NbAl12 intermetallic [R-3] | DFT (r2SCAN) | shear modulus 43 GPa | Young's modulus 113 GPa
Er2RhSi3 (erbium rhodium silicide) [Fddd], (011) surface | r2SCAN+rVV10 | surface energy 1.49 J/m²
ErBO3 [R-3c] | DFT (r2SCAN) | volume 11.5 Å³ per atom; vs expt.: ErBO3 (C2/c): volume = 10.79 Å³/atom (293 K, diffraction)
Ba4PbSb2 (barium lead antimonide) [I-42d] | DFT (r2SCAN) | largest atomic moment 0.68 μB | magnetisation 0.00 T | size of the spin polarisation at Fermi level 0.00 % | lead of parallel spins over the best other order -17 meV per magnetic atom